Experiment gives MoO3 (Pnma) a volume of 12.69 Å³/atom (diffraction). Calculations on MoO3 (Cm) with r²SCAN+D4 yield a V/N of 16.0 Å³ per atom.